Calculated properties

## CuAu-ordered GaInP2 (P-4m2)
r2SCAN meta-GGA results
calculated smallest direct gap: 1.421 eV
measured: GaInP2 (alloy, F-43m): band gap 1.9 eV (295 K)

## trigonal CsTlTiF₆ (#156)
HSE06 hybrid DFT results
calculated smallest direct gap: 5.467 eV

## tetragonal TiO₂ (#137), at the lattice parameters of HfO₂
B3LYP results
calculated smallest direct gap: 3.879 eV
measured: unstrained TiO2 (anatase, I41/amd): smallest direct gap 3.98 eV (experiment quoted from earlier work)

## tetragonal ordered Hf₀.₂₅Zr₀.₇₅O₂ (#121), biaxially strained by -3.6% in the (001) plane
GLLB-SC results
calculated smallest direct gap: 7.668 eV